| crystal | space group | case | method | calculated electronic band gap [eV] | measured |
|---|---|---|---|---|---|
| germanium monoselenide (GeSe) | No. 186 | - | DFT-HSE06 | 1.27 | GeSe (Pnma): band gap = 1.2 eV (optical) |
| L12 Pd3Fe | No. 221 | (001) plane strained biaxially by -2.4% | WC | 0.00 | unstrained Pd3Fe (Pm-3m): band gap = 0 eV (a metal, no gap) |
| ordered Ga0.25Al0.75N | No. 156 | (0001) plane strained biaxially by -1.5% | GW (G0W0 from PBE) | 4.89 | Ga0.25Al0.75N (alloy, P63mc): band gap = 5.2 eV (film, doped, 295 K, photoluminescence) |
| zinc(II) selenide (ZnSe) | No. 186 | keeping the ZnS lattice | HSE06@PBE | 2.95 | unstrained ZnSe (wurtzite, P63mc): band gap = 2.8 eV |
| CdZn2O3 | I-4m2 | - | HSE06@PBE | 1.71 | - |
| Ge3Si3N8 | Pm | -2% biaxial strain in the (001) plane | mBJ | 4.45 | - |
| HfW2TiO8 | Pmmm | -1.6% biaxial strain in the (010) plane | DFT-PBE | 0.00 | - |
| cubic zirconium monoxide | - | - | AM05 | 0.00 | - |